r2SCAN run on Na2FeOS [P4/mmm] finished: D_calc = 3.27 g/cm3, signed distance to the hull of all other phases (positive above) = 221 meV atom⁻¹, cohesive energy E_c = 3.67 eV per atom
PBE run on Na2NiPdF6 [I4/m] finished: formation energy from the elements = -1.9 eV per atom
r2SCAN run on BaZnAs [I-4m2] finished: D_calc = 5.49 g/cm3, signed distance to the hull of all other phases (positive above) = 173 meV atom⁻¹, cohesive energy E_c = 2.94 eV per atom, total density of states (TDOS) at E_F = 0.20 per eV per atom
r2SCANh run on MnSbF8 [C2] finished: formation energy from the elements = -2.6 eV per atom
PBE run on BaLu2F8 [I-42m] finished: average volume per atom = 15 Å³ per atom
r2SCAN+rVV10, averaged at 300 K run on NaOH·2H2O [Pmm2] finished: ⟨m_h*⟩ = 2.97 m₀
r2SCAN run on Ra3Dy4O9 [P3] (remark: 4f moments left out) finished: net spin moment = 0.0 Bohr magnetons per atom
HSE06 run on YCdSbTe [P3m1] finished: theoretical minimum direct band gap = 1.81 eV, D_calc = 5.75 g/cm3
r2SCAN run on Tb2AuGe6 [Cm] finished: D_calc = 8.46 g/cm3, total density of states (TDOS) at E_F = 0.277 per eV per atom
r2SCAN+U run on CsKVF7 [Cmme] (remark: the crystal is unstable) finished: energy required to liberate one F2 molecule = 1.83 eV per molecule
PBEsol+U+V (U and V by linear response) run on Li3MnPS [P4/nmm], element: Mn finished: largest atomic magnetic moment from PBEsol+U+V = 4.16 μB
HSEsol run on NaInTe2 [I4/mcm] finished: net spin moment = 0.0 Bohr magnetons per atom
PBE run on GdPaO4 [I41/amd] finished: formation energy from the elements = -3.7 eV per atom
r2SCAN run on Ba2Mn3As4 [P21/m] finished: formation energy from the elements = -1.0 eV per atom
r2SCAN+U run on cobalt(III) chloride [R-3] finished: average volume per atom = 21 Å³ per atom
r2SCAN run on Ga2SiSe4 [I222] finished: average volume per atom = 27 Å³ per atom
PBE run on Ca2In [Pnma] finished: formation energy from the elements = -0.4 eV per atom
r2SCAN with spin-orbit coupling in second variation run on Mn2Ir4ZnGa [R-3m] finished: orbital contribution μ_L to the moment of the most magnetic atom in r²SCAN = 0.062 μB
r2SCAN+U run on Na2NiF4 [P2_1/c] finished: theoretical minimum direct band gap = 5.17 eV
PBE run on SrMgSnS4 [I-4] finished: D_calc = 3.22 g/cm3, cohesive energy E_c = 3.81 eV per atom
HSE06 run on CoFe2O4 [P4122] finished: net spin moment = 0.4 Bohr magnetons per atom; vs measured: CoFe2O4 (cubic spinel, Fd-3m): saturation moment per atom 0.5635 μB (5 K, magnetometry)
r2SCAN+rVV10 run on LiPdRhI6 [Fdd2] finished: average volume per atom = 32 Å³ per atom
PBE run on Zr2Ta3Os2Ir3 [Immm] finished: D_calc = 16.02 g/cm3, cohesive energy E_c = 8.10 eV per atom, total density of states (TDOS) at E_F = 0.78 per eV per atom
HSEsol run on CsSn2Br5 [I4/mcm] finished: theoretical minimum direct band gap = 3.24 eV, theoretical band gap in the presence of spin-orbit coupling = 2.94 eV, D_calc = 4.73 g/cm3, signed distance to the hull of all other phases (positive above) = -15 meV atom⁻¹; vs measured: optical gap 3.3 eV (powder, diffuse reflectance), band gap 3.3 eV (powder, diffuse reflectance)
a test of r2SCAN's magnetic order (no splitting calculated) run on K2Cu3O4 [C2/m] finished: average altermagnetic spin splitting (HSE06) = 0.000 eV
r2SCAN run on SrBiF7 [P2_1] finished: D_calc = 4.61 g/cm3, signed distance to the hull of all other phases (positive above) = -49 meV atom⁻¹, cohesive energy E_c = 3.89 eV per atom
r2SCAN+D4 run on HfMoO4(SeO3) [P1] finished: average volume per atom = 16 Å³ per atom
r2SCAN run on La2ScAlO6 [C2/m] finished: formation energy from the elements = -3.7 eV per atom
r2SCAN run on barium thorate [Pnma] finished: D_calc = 8.05 g/cm3, cohesive energy E_c = 6.87 eV per atom; vs measured: BaThO3 (cubic perovskite, Pm-3m): density 7.63 g/cm³ (theoretical density)
r2SCAN run on Mn2Ni4GaAl [P4/mmm] finished: D_calc = 7.65 g/cm3, signed distance to the hull of all other phases (positive above) = 0 meV atom⁻¹, cohesive energy E_c = 4.39 eV per atom, total density of states (TDOS) at E_F = 0.36 per eV per atom
r2SCAN run on Na5Re3O12 [R-3] finished: D_calc = 6.19 g/cm3, signed distance to the hull of all other phases (positive above) = 116 meV atom⁻¹, cohesive energy E_c = 4.93 eV per atom
r2SCAN run on Hf3Nb2Si3 [P6_3/mcm] finished: formation energy from the elements = -0.8 eV per atom